tetragonal Rb2NaLiTe2 (P-4m2) was studied in PBEsol, where its density equals 3.709 g/cm³, its mean distance to the nearest neighbour equals 3.234 Å, its lattice constant a equals 5.025 Å, its lattice constant c equals 8.086 Å and its mean distance from the Te site to its 4 nearest neighbours equals 3.006 Å.
Within r2SCAN, MgPd2Ga (P4/mmm) is found to have a density of 8.431 g/cm³, a mean distance to the nearest neighbour of 2.664 Å, a lattice constant a of 3.090 Å, a lattice constant c of 6.332 Å and a mean distance from the Ga site to its 12 nearest neighbours of 2.783 Å.
Within r2SCAN, orthorhombic Mo (molybdenum) (Fddd) is found to have a density of 10.02 g/cm³, a mean distance to the nearest neighbour of 2.639 Å, a lattice constant a of 2.639 Å, a lattice constant b of 5.429 Å, a lattice constant c of 8.882 Å and a mean distance from the Mo site to its 10 nearest neighbours of 2.809 Å. Measurements on Mo (bc cubic, Im-3m) find a density of 10.2 g/cm³ (293 K).
Within r2SCAN, hexagonal zirconium monophosphide is found to have a density of 5.421 g/cm³, a mean distance to the nearest neighbour of 2.624 Å, a lattice constant a of 3.710 Å, a lattice constant c of 12.56 Å and a mean distance from the Zr site to its 6 nearest neighbours of 2.657 Å. In experiments on ZrP (P63/mmc), the density is 5.57 g/cm³ (β, X-ray) and a = 3.684, c = 12.554 Å (powder X-ray diffraction).
PtAu2Cu9 (P-3m1) was studied in r2SCAN, where its density equals 12.52 g/cm³, its mean distance to the nearest neighbour equals 2.607 Å, its lattice constant a equals 5.254 Å, its lattice constant c equals 6.439 Å and its mean distance from the Pt site to its 12 nearest neighbours equals 2.613 Å.
Within HSE06, Rb3PSe4 (I-43m) is found to have a density of 3.495 g/cm³, a mean distance to the nearest neighbour of 2.660 Å, a lattice constant a of 8.307 Å and a mean distance from the P site to its 4 nearest neighbours of 2.218 Å.
Within r2SCAN, MgCdZn2Te4 (Cm) is found to have a density of 5.136 g/cm³, a mean distance to the nearest neighbour of 2.691 Å, a lattice constant a of 14.77 Å, a lattice constant b of 4.448 Å, a lattice constant c of 7.769 Å and a β of the conventional cell of 99.76 °.
rhombohedral PtAs2O2 (R-3m) (3 GPa) was studied in r2SCAN+rVV10, where its density equals 8.116 g/cm³, its mean distance to the nearest neighbour equals 2.177 Å and its mean distance from the As site to its first shell of neighbours equals 2.422 Å.
Within r2SCAN, rhombohedral K2TlAsBr6 (R3) is found to have a density of 3.827 g/cm³, a mean distance to the nearest neighbour of 2.848 Å, a lattice constant a of 7.933 Å, a lattice constant c of 19.99 Å and a mean distance from the Br site to its first shell of neighbours of 2.670 Å.
cubic PtInSn (F-43m) was studied in r2SCAN, where its density equals 10.68 g/cm³, its mean distance to the nearest neighbour equals 2.787 Å, its mean distance from Sn to its 4 nearest neighbours equals 2.787 Å and its mean distance from In to its 4 nearest neighbours equals 2.787 Å.
LaRh2B2O (I4/mmm) was studied in r2SCAN, where its density equals 8.348 g/cm³, its mean distance to the nearest neighbour equals 1.952 Å, its lattice constant a equals 3.885 Å, its lattice constant c equals 10.07 Å and its mean distance from the O site to its 2 nearest neighbours equals 1.538 Å.
Within r2SCAN, trigonal Ta5W (P-3m1) is found to have a density of 17.11 g/cm³, a mean distance to the nearest neighbour of 2.824 Å, a lattice constant a of 4.635 Å, a lattice constant c of 5.679 Å and a mean distance from the W site to its 8 nearest neighbours of 2.827 Å.